formula	space group	experiment	theory	remark	net magnetic moment μ [Bohr magnetons per atom]
Ba4Ru3O10	Cmce	-	SCAN	in its own antiferromagnetic order	0.0
fluorite europium(II) fluoride	-	-	r2SCANh	-	2.3
Mo5Ge3	P63/mcm	-	vdW-DF-cx	-	0.0
CaCuP2O7	P21/c	-	revPBE+D3	in its own antiferromagnetic order	0.0
cubic Laves phase SmRh2	-	saturation moment per atom = 0.11 μB (polycrystal, 2 K, vibrating sample magnetometry at 5 T)	vdW-DF2	4f moments left out	0.0
1T-vanadium(II) chloride	-	-	r2SCAN0	in its own antiferromagnetic order	0.0
rutile manganese(II) fluoride	-	-	vdW-DF-cx	in its own antiferromagnetic order	0.0
Ni31Si12	P321	-	DFT (PBEsol)	-	0.0